Computed values

Compound & Symmetry & System & experimental value & Method & Remark & Result \\
\hline
silver hafnium telluride (Ag$_4$HfTe$_4$) & I$\bar{4}$2m & - & - & r2SCAN+rVV10 & - & volume 29.6 Å³ per atom \\
Pr2Ni2Cd & P4/mbm & - & - & r2SCAN with the coupling to phonons & - & γ (r2SCAN) 10.80 mJ/(mol K²) \\
mercury zinc telluride (HgZn$_3$Te$_4$) & Pmn2$_1$ & - & - & Boltzmann equation in r2SCAN+rVV10 & - & coherence fraction κ$_C$/(κ$_P$ + κ$_C$) at 300 K from r2SCAN BTE calculations 4.38 %; max-to-min anisotropy ratio of the phonon thermal conductivity at 300 K from r²SCAN BTE calculations 1.41; smallest principal value of the lattice thermal conductivity tensor at 300 K from the Boltzmann transport equation with r²SCAN 2.05 W/mK; average phonon linewidth-to-frequency ratio at 300 K from the Boltzmann transport equation with r2SCAN 1.64 %; mean κ$_{lat}$ at T = 300 K obtained by solving the phonon Boltzmann equation with r2SCAN force constants 2.47 W/mK \\
calcium yttrium beryllium oxide (CaY$_2$BeO$_5$) & Pna2$_1$ & - & - & DFT-r2SCAN & - & formation enthalpy -3.50 eV per atom \\
indium sulfide (InS) & P6$_3$/mmc & - & InS (Pnnm): smallest direct gap = 2.44 eV (single crystal, 300 K, optical measurements) & DFT-HSE06 & - & theoretical E$_g$ (direct) 1.46 eV \\
zirconium zinc carbide (Zr$_3$Zn$_3$C) & Fd$\bar{3}$m & - & - & DFT-r2SCAN & - & incompressibility 134 GPa \\
NaSbS$_2$ & C2/m & (001)-oriented surface & - & r2SCAN+rVV10 & perhaps lowered by a distortion & surface energy 0.35 J/m^2 \\
Ta$_4$CN & C2/m & - & - & DFT-r2SCAN & - & formation enthalpy -0.81 eV per atom \\
Hf$_2$SiSe$_2$ & R$\bar{3}$m & - & - & r2SCAN+rVV10 & - & theoretical band-gap energy 0.00 eV \\
MgHg2Te3 & Imm2 & temperature: 300 & - & derived from AMSET without the carriers' screening of phonons (r2SCAN's bands fitted to HSE06's, with spin-orbit coupling), and from the phonons' Boltzmann equation (r2SCAN+rVV10) & - & peak n-type ZT at 600 K with the lattice thermal conductivity scaled from 300 K 0.525 \\
Ti$_3$MgLa$_2$Ba$_2$O$_{12}$ & P1 & temperature: 300 & - & DFT-HSE06 & - & phonon thermal conductivity in the direction of highest conductivity at 300 K from HSE06 Boltzmann transport calculations 1.85 W/mK; isotopically pure mean κ$_L$ at 300 K (HSE06, BTE) 1.66 W/mK; four-phonon scattering fraction for heat-carrying phonons at 300 K (BTE, HSE06) 14.9 %; phonon mean free path at 50% cumulative lattice thermal conductivity at 300 K (BTE, HSE06) 8.8 nm; κ$_{lat}$ (a axis, 300 K, HSE06 BTE) 1.60 W/mK; κ$_{lat}$ along the b axis at 300 K from the phonon Boltzmann equation in HSE06 1.54 W/mK \\
gadolinium aluminum oxide (GdAl$_{22}$O$_{34}$) & P$\bar{1}$ & - & - & DFT-r2SCAN & - & formation enthalpy -3.25 eV per atom \\